Computed values

vdW-DF-cx run on TiRh₃ (space group Pm3̄m, No. 221) finished: mean atomic volume = 14 Å³/atom; vs measured: volume 13.96 Å³/atom (diffraction)